Calculated properties

Zn3Hg2S4Se (space group R3m), (11-20) surface, film 5.9 angstroms in thickness by PBEsol+D3 → ionization potential (IP) 5.99 eV
Bi2Sb2SeTe5 (space group Cm), isolated sheet, 2 layers thick by DFT-HSE06 (remark: doubtful) → ionization potential (IP) 4.99 eV
orthorhombic ZnGeN2, (1 0 0) surface, film 8.2 angstroms in thickness by DFT-PBEsol → ionization potential (IP) 5.58 eV
PbCdSSe (space group R3m), (11-20) surface, 6.2 Å film by DFT-PBE → ionization potential (IP) 5.20 eV
RbO (space group Immm), (0 1 0) surface, film 11.9 angstroms in thickness by DFT-PBE → ionization potential (IP) 2.55 eV
PtS2 (space group P-3m1), isolated sheet, 2 layers thick by DFT-PBEsol → ionization potential (IP) 5.35 eV
SnGeSeTe (space group Pmc2_1), isolated sheet, 3 layers thick by PBE0@PBE (remark: doubtful) → ionization potential (IP) 4.87 eV
Bi2Sb4Se6Te3 (space group C2/m), isolated sheet, 2 layers thick by r2SCAN+D4 → ionization potential (IP) 5.35 eV
MgCaSi (space group Pnma), (0 1 0) surface, film 11.0 angstroms in thickness by PBEsol+D3(BJ) → ionization potential (IP) 3.47 eV
AlLiF4 (space group P-43m), (1 1 0) surface, film 8.8 angstroms in thickness by DFT-PBEsol → ionization potential (IP) 9.65 eV
Ge5SiC2 (space group P3m1), (11-20) surface, 3.6 Å film by DFT-PBE → ionization potential (IP) 4.57 eV
Ga2AsSb (space group P3m1), (11-20) surface, film 8.5 angstroms in thickness by DFT-PBE → ionization potential (IP) 4.95 eV
MgTiO3, (0001) film, about 9 Å thick, with Si for the outermost Ti by LAK → ionization potential (IP) 7.68 eV
SnGeBr2I2 (space group P2/m), isolated sheet, layer count 1 by rVV10 → ionization potential (IP) 6.05 eV
δ-GaSe (space group P63mc), sheet, 2 layers by revPBE+D3(BJ) → ionization potential (IP) 5.33 eV [expt.: GaSe (phase not stated): ionisation energy 5.4 eV]
In5P4As (space group Imm2), (100) surface, 8.5 Å film by DFT-PBE → ionization potential (IP) 5.16 eV
alpha-cristobalite SiO2 (space group P4_12_12), (1 0 0) surface, film 10.2 angstroms in thickness by DFT-PBE → ionization potential (IP) 7.12 eV [expt.: SiO2 (amorphous): ionisation energy 9.4 eV]
In2O3 (space group Pbcn), (1 0 0) surface, film 8.0 angstroms in thickness by DFT-PBEsol → ionization potential (IP) 5.86 eV [expt.: In2O3 (Ia-3): ionisation energy 8.15 eV]
rock-salt CsCl (space group Fm-3m), (1 1 0) surface, film 22.5 angstroms in thickness by DFT-PBEsol → ionization potential (IP) 5.48 eV [expt.: CsCl (Pm-3m): ionisation energy 7.71 eV (photoelectric threshold)]
TiZrO4, thin film exposing the (100) face, thickness ≈ 10 Å by DFT-r2SCAN → ionization potential (IP) 6.63 eV
cubic GeTe, (1 0 0) surface, film 6.0 angstroms in thickness by DFT-PBEsol → ionization potential (IP) 4.06 eV
WSSe, neutral vacant Se site (Va_{Se}) in a sheet, supercell of 36 atoms by DFT-PBEsol (remark: doubtful) → ionization potential (IP) 5.18 eV
GaAlPBr, isolated sheet by DFT-r2SCAN → ionization potential (IP) 5.59 eV
layered CoLiO2 (space group R-3m), (11-20) surface, film 5.6 angstroms in thickness by LAK → ionization potential (IP) 4.87 eV
scheelite-type ZrSiO4, (0 0 1) surface, film 10.6 angstroms in thickness by HSE06@PBE → ionization potential (IP) 8.70 eV
AlSb (space group F-43m), (110) surface, 10.9 Å film by WC → ionization potential (IP) 4.88 eV [expt.: ionisation energy 5.22 eV ((110) face)]
ZrHf2SeS5, isolated sheet by DFT-PBEsol → ionization potential (IP) 6.14 eV
MgO (space group Fm-3m), (0 0 1) surface, film 6.4 angstroms in thickness by PBE+D3 → ionization potential (IP) 5.24 eV [expt.: MgO (Fm-3m): ionisation energy 6.7 eV (MIES)]
orthorhombic GeSe, isolated sheet, layer count 1 by DFT-HSE06 → ionization potential (IP) 4.73 eV [expt.: GeSe (orthorhombic layered, Pnma): ionisation energy 5.48 eV (XPS)]
SnSi3 (space group Fmm2), (0 1 0) surface, slab thickness 19.2 Å, H-passivated by DFT-PBE → ionization potential (IP) 4.31 eV
rock-salt ScN, (0 0 1) surface, film 6.8 angstroms in thickness by LAK → ionization potential (IP) 3.76 eV
Sn2ZrS6, neutral vacant Sn site (Va_{Sn}) in a sheet, supercell of 27 atoms by DFT-r2SCAN (remark: doubtful) → ionization potential (IP) 6.48 eV